At the r2SCAN level, the Ba₈Sr₇MoO₄(O₂)₁₄ (111̄) surface in No. 1 shows a surface energy σ of 0.39 J/m2.
At the r2SCAN level, MgCdO₂ in No. 166 shows a cell volume per atom of 11.1 A^3/atom.
At the r²SCAN+U level, an oxygen self-interstitial in BaNiO₂ in No. 63 shows a ΔV on adding one O atom of 8.5 Å^3, a change in the cell's net magnetic moment due to a single oxygen interstitial of 4 μ_B and an absolute value of the volume change upon addition of a single oxygen atom of 8.5 Å^3.
According to r2SCAN, NbNiAl in No. 38 has a bulk modulus K of 178 GPa.
At the r2SCAN level, Sc₂NiSi₃ in No. 69 shows a ΔHf of -0.77 eV per atom.
At the r²SCAN+U level, RbNiAsO4 in R-3 shows a total magnetic moment per atom of 0.00 Bohr magnetons per atom.
At the r²SCAN+rVV10 level, the Sc₅Sn₃ (0001) surface in No. 193 shows a surface energy σ of 1.33 J/m2.
At the r2SCAN level, Pt₃Cu₃Al₂ in No. 47 shows a shear modulus μ of 82 GPa and an E of 216 GPa.
At the r2SCAN level, the Hg₁₂Cd₁₁BeO₂₄ (332̄) surface in No. 12 shows a surface energy σ of 0.38 J/m2.
At the HSE06 level, Cd₂ZnS₃ in No. 44 shows a calculated min. direct gap of 2.41 eV.
At the the study of adsorption in BEEF-vdW (on RPBE's structures) level, the W₂Co₂₁B₆ (111) surface in No. 225 shows a standard deviation of the oxygen adsorption energy over the BEEF-vdW ensemble of 0.16 eV.
According to r2SCAN, YScZn in P4/nmm has a shear modulus μ of 38 GPa and an E of 94 GPa.
According to r2SCAN, BaSrInSbO₆ in No. 216 has a ρ of 6.67 g/cm³, an E_compound − E_competing phases of 24 meV atom⁻¹ and an E_coh of 4.97 eV per atom.
At the r2SCAN level, Hf₂CAs in No. 194 shows a calculated bandgap of 0.00 eV.
At the r²SCANh level, Y₃InO₆ in No. 148 shows a ΔHf of -3.38 eV per atom.
According to r2SCAN, Y2Ti3O9 in Pmc21 has a bulk modulus K of 170 GPa.
According to HSE06, RaAg₂GeS₄ in No. 121 has a calculated min. direct gap of 2.29 eV and a calculated band gap in the presence of spin-orbit coupling of 1.69 eV.
At the the study of a defect (r²SCAN, against HSE06's band edges) level, a hydrogen interstitial defect in wurtzite-stannite Cu₂CdSiS₄ shows a defect formation energy at mid-gap under the most favorable growth conditions of 2.01 eV.
At the r2SCAN level, AlPO₄ in No. 82 shows a total magnetic moment per atom of 0.00 Bohr magnetons per atom.
At the PBEsol level, Cr₅Si in No. 164 shows a total magnetic moment per atom of 0.00 Bohr magnetons per atom.
According to r2SCAN, the Zr₄GaC₂ (101̄0) surface in No. 194 has a surface energy σ of 1.94 J/m2.
At the r2SCAN level, the (132) surface of Mn5FeCo6 in Cmmm shows a surface energy σ of 2.45 J/m2.
According to r2SCAN, the (20-1) surface of Sr7PbTa16O48 in Cm has a surface energy σ of 1.06 J/m2.
At the r2SCAN level, Mg14CdSn in P-6m2 shows an equilibrium crystal shape (ECS) elongation of 1, a flatness of the minimum-surface-energy crystal shape of 1.16, a percentage area of the main crystallographic form in the equilibrium habit of 43 %, a surface energy weighted by Wulff facet area fractions of 0.62 J/m2, an E_form (5 nm NP) of 0.078 eV per atom and a Wulff crystal sphericity of 0.92.
According to a hybrid's calculation of manganese's light (HSE06 ΔSCF on r²SCAN+U's structure, scaled to measurement), scheelite-type CaZnF₄ has an emission energy Eem of Mn²⁺ of 2.257 eV.
At the r2SCAN level, ScHf₃Si₄ in No. 6 shows a ΔHf of -0.85 eV per atom.
At the r2SCAN level, the Ti₅N₄ (001) surface in No. 87 shows a surface energy σ of 1.57 J/m2.
According to r2SCAN, Rh₁₆W₇O₄₂(SO₆) in No. 69 has a ρ of 8.10 g/cm³, an E_compound − E_competing phases of 54 meV atom⁻¹ and an E_coh of 5.32 eV per atom.
According to r²SCAN+U, NiFeV4O12 in C2 has a shear modulus μ of 30 GPa and an E of 77 GPa.
At the HSE06 level, Y₂CrSbO₇ in No. 74 shows a calculated bandgap of 3.50 eV.
According to r²SCAN+rVV10, C4O2N10 in P212121 has a hole polaron level above the VBM of 0.35 eV and a self-trapping energy for holes of 0.133 eV.
At the r2SCAN level, MgPd3Ga2 in P-3m1 shows a ΔHf of -0.67 eV per atom.